DFT results

formula  symmetry  case  method  cell volume per atom [Å³ per atom]  expt.
rubidium fluorosulfite  P21/m, no. 11  biaxial ε_∥ = -1%, (001) plane  PBEsol+D3  17.5  unstrained RbSO2F (P21/m): volume = 19.16 Å³/atom (diffraction)
GaAlP2  R3m  at 3 GPa  DFT-PBEsol  19.6  -